formula; symmetry; system; experiment; functional; mean atomic volume [A^3/atom]
Rb3AuO; Cmcm; no spin; Rb3AuO (Pm-3m): volume = 33.29 Å³/atom (diffraction); DFT-r2SCAN; 32.2